DFT results

[PBE+U] ordered Mg0.4Zn0.6Te in R3m, No. 160, (0 1 0) surface, d_slab = 4.4 Å: ionisation energy = 5.71 eV
[WC] TiSi5C6 in P3m1, No. 156, point defect N_C (site 6 of 6), 16.7% N-doped: computed widest gap in the density of states around EF = 0.583 eV, computed energy separation between the highest filled and lowest empty states = 0.000 eV
[GGA-PBEsol] In2S3 in R-3c, No. 167, (0001) surface, d_slab = 5.9 Å: average nearest-neighbor distance = 2.447 Å, geometric slab thickness excluding atomic radii = 3.186 Å, closest atom–atom distance = 2.402 Å
[GGA-PBEsol] La3YO6 in P3m1, No. 156, neutral point defect V_O (site 4 of 6), 30-atom supercell, elemental reference states: ΔEf = 6.53 eV
[PET-OMAD-S (machine-learned potential)] HgZnSeTe in R3m, No. 160 (remark: without LO-TO splitting): maximum zone-center phonon frequency (no LO-TO splitting) = 175 cm⁻¹
[GGA-PBE] Ga3NPAs in P3m1, No. 156, (11-20) surface, d_slab = 3.7 Å: surface energy per unit area = 0.23 J m-2
[GGA-PBE] Ga3NAs2 in P3m1: volume = 20.1 A^3/atom
[PET-OMat-S (machine-learned potential)] InAlSb2 in R3m, Cd substituting for In, 1 in 7: energy of substitution = 0.37 eV
[SCC-DFTB (tight binding)] Ag in Fm-3m, (001) surface, 10.4 Å film: electronic density of states near the Fermi level (within about 0.2 eV) = 0.318 states/eV per atom
[GGA-PBEsol] rutile-type MnF2: largest local magnetic moment (spin contribution) = 4.416 μ_B; vs observed: ordered moment 5 μB (rutile, for Mn)
[PET-OMAD-S (machine-learned potential)] ordered Mg0.25Zn0.75O in Amm2, No. 38: volume = 12.4 A^3/atom
[GGA-PBEsol] wurtzite GaN in P63mc, neutral Ga vacancy, 36-atom cell: mean outward NN displacement Δr around the defect = 0.180 Å, maximum displacement of a host atom from its unrelaxed position = 0.215 Å
[GGA-PBE] α-cristobalite-like CO2 in P41212, No. 92, point defect B_C, 25% B-doped: net spin magnetization integrated over the cell = 0.944 μ_B, largest local magnetic moment (spin contribution) = 0.091 μ_B
[r²SCAN] SnSeS in Imma, No. 74 (remark: doubtful: it includes the strain energy of another functional's geometry): alloy formation enthalpy from the Fd-3m parent compounds SnS2 and SnSe2 = 4.348 meV/atom
[PET-OMAD-S (machine-learned potential)] YSc2GaN4 in I-4m2: volume = 11.7 A^3/atom
[GGA-PBEsol] β-Y2Si2O7 in C2/m, No. 12, (1 1 0) surface, d_slab = 5.4 Å: ionisation energy = 6.15 eV
[GGA-PBEsol] ordered Ta0.5Nb0.5Ru in P4/mmm, No. 123: electronic density of states near the Fermi level (within about 0.2 eV) = 0.852 states/eV per atom, mean magnitude of the group velocity on the Fermi surface = 4.033 10⁵ m/s
[GGA-PBEsol] 2H-TaS2 in P63/mmc, sheet, 4 layers: work function = 6.00 eV; vs observed: TaS2 (P63/mmc): work function 5.6 eV
[GGA-PBE] ordered GaP0.5Sb0.5 in R3m, No. 160: unit cell dimension a = 4.151 Å, unit-cell parameter c = 40.72 Å
[GGA-PBEsol] AgCuAl in C2/m, (100) surface, 13.1 Å film: electronic density of states near the Fermi level (within about 0.2 eV) = 0.317 states/eV per atom
[GGA-PBE] GaAlNAs in P3m1, No. 156, neutral point defect V_Ga, 36-atom supercell, elemental reference states: ΔEf = 1.00 eV
[GGA-PBEsol] DyMn2Si2 in I4/mmm, (100) surface, 3.9 Å film (remark: doubtful): electronic density of states near the Fermi level (within about 0.2 eV) = 1.746 states/eV per atom
[r²SCAN] 4H-Ge in P63/mmc, No. 194, (0001) surface, slab thickness 20.0 Å, H-passivated: CBM depth below vacuum = 3.95 eV
[GGA-PBE] CuRu3 in Pm-3m, (111) surface, 4.3 Å film: work function = 5.13 eV